DFT results

r2SCAN+rVV10 gives HgAg2GeTe3Se (Cm) a crystal density of 6.60 g/cm³, a formation energy with respect to competing phases of 27 meV/atom and an atomization energy per atom of 2.79 eV per atom.
r2SCAN gives iridium diboride (C2/m) a shear modulus G of 120 GPa and a modulus of elasticity in tension of 317 GPa.
r2SCAN+rVV10 gives SrDy3Si4 (P21/m) an average energy of a set of vacancies of 1.85 eV.
r2SCANh predicts that Ti15TeO32 (Pm) has a net magnetic moment μ of 0.00 μ_B/atom.
r2SCAN+rVV10 gives HfSc3C3 (I4132) a compression modulus of 131 GPa.
r2SCAN predicts that GaBiBa2O6 (Fm-3m) has a net magnetic moment μ of 0.00 μ_B/atom.
PBEsol predicts that SnMgK2Se2S2 (P-421m) has a compression modulus of 24 GPa.
HSEsol predicts that zircon-type thorium orthogermanate has an atomic volume of 14.0 Å³/atom. In experiments on ThGeO4 (I41/amd), the volume is 14.24 Å³/atom (diffraction).
r2SCAN+rVV10 gives Pb26BeS27 (P3m1) a net magnetic moment μ of 0.00 μ_B/atom.
r2SCAN+U+rVV10 gives Co2TiO6Te (P-3) a layer exfoliation energy of 19.5 meV Å⁻².
r2SCAN gives Hf4Zn2N3 (P63/mmc) a computed energy band gap of 0.00 eV.
r2SCAN+rVV10 gives chalcopyrite copper gallium ditelluride(110) (I-42d) a depth of the conduction band minimum below the vacuum level in semilocal DFT of 3.98 eV and an ionisation energy I at the semilocal level of 4.76 eV.
r2SCAN gives LiRbO(100) (Pnma) a depth of the conduction band minimum below the vacuum level in semilocal DFT of -0.19 eV and an ionisation energy I at the semilocal level of 2.28 eV.
r2SCAN gives lithium rhenate(VII) (I41cd) a compression modulus of 32 GPa.
r2SCAN predicts that Os3CoSi6 (P-4c2) has a formation energy per atom of -0.34 eV per atom.
r2SCAN+rVV10 predicts that Hg3Ge17 (Fd-3m) has a shear modulus G of 48 GPa and a modulus of elasticity in tension of 117 GPa.